Calculated properties

gamma-sodium ferrite; PBEsol; max. atomic spin moment m_s: 3.442 μB; vs experiment: NaFeO2 (β, Pna21): ordered moment 4.2 μB (for Fe, 290 K)
ZrPCl (space group P3m1), O substituting for Cl, under +2.4% of biaxial strain in the (0001) plane, 1 in 9; r2SCAN; max. atomic spin moment m_s: 0.103 μB
vanadium(IV) oxide (space group Pnma); PBE; max. atomic spin moment m_s: 1.049 μB
zinc iron oxide (space group I4_1/amd); PBEsol+U; max. atomic spin moment m_s: 4.216 μB; vs experiment: ZnFe2O4 (Fd-3m): ordered moment 3 μB (single crystal, for Fe, 6 K, single-crystal neutron diffraction)
vanadyl molybdate (space group P4/n); HSE06; max. atomic spin moment m_s: 1.017 μB; vs experiment: ordered moment 0.41 μB (for V, 2 K, neutron powder diffraction)
GeSi5N8 (space group Pm), neutral N interstitial, 28-atom cell; PBE (remark: doubtful); max. atomic spin moment m_s: 0.293 μB
VS2O8 (space group R3); PBEsol+U; max. atomic spin moment m_s: 1.276 μB
PbBiFeZrO6 (space group Imm2); HSEsol; max. atomic spin moment m_s: 4.143 μB
SrCrO2 (space group P4/mmm); PBE; max. atomic spin moment m_s: 2.903 μB
chromic bromide, 2D form; revPBE; max. atomic spin moment m_s: 2.787 μB
A15 vanadium-gallium (space group Pm-3n), Cd_Ga, site fraction 1/8; PBE; max. atomic spin moment m_s: 0.000 μB
Cd3MnTe4 (space group Pmm2); PBEsol; max. atomic spin moment m_s: 4.098 μB
MnZn2Te3 (space group Cm); PBE; max. atomic spin moment m_s: 4.150 μB
nickel hexathiohypodiphosphate (space group C2/m), 2D form, 2-layer; r2SCAN (remark: not the ground state); max. atomic spin moment m_s: 1.408 μB
tolbachite (copper dichloride), 2D form, 4-layer; PBE0; max. atomic spin moment m_s: 0.655 μB
Na4Li2MnCl8 (space group I4/mmm); WC; max. atomic spin moment m_s: 4.370 μB
Co2FeSi (space group Fm-3m); PBE; max. atomic spin moment m_s: 2.730 μB; vs experiment: ordered moment 2.6 μB (L2_1 full Heusler, for Fe, 300 K, XMCD at L2)
H2FeO2 (space group P-3m1), sheet, 2 layers; vdW-DF; max. atomic spin moment m_s: 3.654 μB
Ga5AlN3P3 (space group P3m1), V_Ga^0 (site 5 of 5), 48-atom simulation cell; PBEsol; max. atomic spin moment m_s: 0.285 μB
(0001) ilmenite nickel titanium trioxide surface (space group R-3), 9.2 Å slab; PBEsol+U; max. atomic spin moment m_s: 1.648 μB
monoclinic HfO2 (space group P21/c), N substituting for O (4-fold site), 12.5% N; r2SCAN (remark: doubtful); max. atomic spin moment m_s: 0.517 μB
AuCrV2O7 (space group C2); PBEsol; max. atomic spin moment m_s: 2.157 μB
chromium silicon tritelluride (space group R-3); HSE06; max. atomic spin moment m_s: 3.396 μB; vs experiment: ordered moment 2.86 μB (layered rhombohedral, single crystal, for Cr, 2 K, dc magnetization)
layered Li2MnO3 (space group C2/m); PBEsol; max. atomic spin moment m_s: 2.330 μB; vs experiment: ordered moment 2.29 μB (monoclinic layered honeycomb, single crystal, for Mn, 10 K, single-crystal neutron diffraction)